- orthorhombic ZrGeO4 (Cmmm, #65), in the unit cell of TiGeO4: PBEsol0 calculated energy gap 4.1 eV
- SnSiS2Se2 (C2), +4.5% biaxial strain in the (001) plane, other dimensions held: GGA-PBE calculated energy gap 1.7 eV
- trigonal Sn2SSe3 (P3m1, #156): PBE+D3(BJ) calculated energy gap 0.5 eV
- VTa3P4 (Pmm2), on the lattice of VMo3P4: GGA-PBEsol calculated energy gap 0.0 eV
- rhombohedral LiNb2AgO6 (R32, #155), +2% uniaxial strain parallel to [0001]: GGA-PBE calculated energy gap 1.3 eV
- trigonal LaLuO3 (P3m1, #156): GW (G0W0@PBE) (remark: doubtful) calculated energy gap 5.3 eV; vs experiment: LaLuO3 (Pnma): optical gap = 5.6 eV (at an unstated temperature, on a single crystal)
- SnGeO4 (Cmmm): GW (G0W0@PBE) calculated energy gap 2.7 eV
- rhombohedral Hf3SSe5 (R3, #146): optB88-vdW calculated energy gap 0.7 eV
- wurtzite AlSb (P63mc, #186): HSE06 calculated energy gap 1.6 eV; vs experiment: AlSb (zincblende, F-43m): band gap = 1.6 eV (0 K)
- tetragonal MgSnO2 (P4mm, #99): rev-vdW-DF2 calculated energy gap 1.6 eV
- ScGaAl2N4 (Cm): HSEsol calculated energy gap 4.1 eV
- SiC (C2/m): GFN1-xTB (tight binding) calculated energy gap 0.0 eV; vs experiment: SiC (4H, P63mc): band gap = 3.25 eV (298 K)
- monoclinic GaAl3PSb2As (Pm, #6): HSE06 calculated energy gap 1.4 eV
- monoclinic Co2Ag2Al3 (Cm, #8): TPSS calculated energy gap 0.0 eV
- monoclinic ScAlB2N4 (Pm, #6): mBJ calculated energy gap 3.0 eV
- cubic perovskite BaTiO3: LDA calculated energy gap 1.8 eV; vs experiment: band gap = 3.41 eV (thermal gap from high-temperature equilibrium conductivity (above 600 C), conductivity minimum vs PO2)
- hexagonal RuAs (P63/mmc, #194): AM05 calculated energy gap 0.0 eV
- zinc-blende ZnSe (F-43m), +1% biaxial strain in the (111) plane: PBEsol+D3(BJ) calculated energy gap 1.4 eV; vs experiment: unstrained ZnSe (cubic, F-43m): band gap = 2.8 eV
- SrGeCl4 (P4/nmm), on the lattice of BaGeCl4: HSE06@PBE calculated energy gap 4.1 eV
- AuScO2 (P4/mmm), on the lattice of AuAlO2: r²SCAN calculated energy gap 0.0 eV
- rhombohedral YAlO3 (R-3c, #167): r²SCAN calculated energy gap 5.7 eV
- orthorhombic W3MoSe8 (Pmm2, #25): mBJ calculated energy gap 1.0 eV
- trigonal Sn2Ga2S5 (P-3m1, #164), in the unit cell of Ge2Ga2S5: LDA calculated energy gap 0.0 eV; vs experiment: unstrained Sn2Ga2S5 (orthorhombic): band gap = 2.14 eV
- tetragonal CeNi2SiGe (I4mm, #107), +3.38% [001]/[110] shear strain: GGA-PBE calculated energy gap 0.0 eV
- tetragonal CrB (I41/amd, #141), -1.5% uniaxial strain parallel to [100]: GGA-PBE calculated energy gap 0.0 eV; vs experiment: unstrained CrB (orthorhombic, Bf type, Cmcm): band gap = 0 eV (metallic, no gap)
- Hf3Ti3Al6C10 (P-3m1), on the lattice of Hf3V3Al6C10: AM05 calculated energy gap 0.0 eV
- trigonal Ga3Al5N8 (P3m1, #156), P3m1 chemical order, 38% hetero-pairs: HSE06@PBE calculated energy gap 4.4 eV
- tetragonal Ir2Pd (I4/mmm, #139), uniaxial strain ∥ [001]: -3%, transverse dimensions constant: GGA-PBEsol calculated energy gap 0.0 eV
- monoclinic Li4GeCO6 (C2, #5), at 4 GPa: GGA-PBEsol calculated energy gap 4.3 eV
- Zn3GeO4 (Cm): LDA calculated energy gap 0.2 eV
- monoclinic WMoGeSi3 (Cm, #8), uniaxial strain ∥ [100]: +4.5%, transverse dimensions constant: MS2 calculated energy gap 0.0 eV
- hexagonal CdTe (P6222, #180): GW (G0W0@PBE) calculated energy gap 0.7 eV; vs experiment: CdTe (sphalerite, F-43m): band gap = 1.5 eV (at Γ)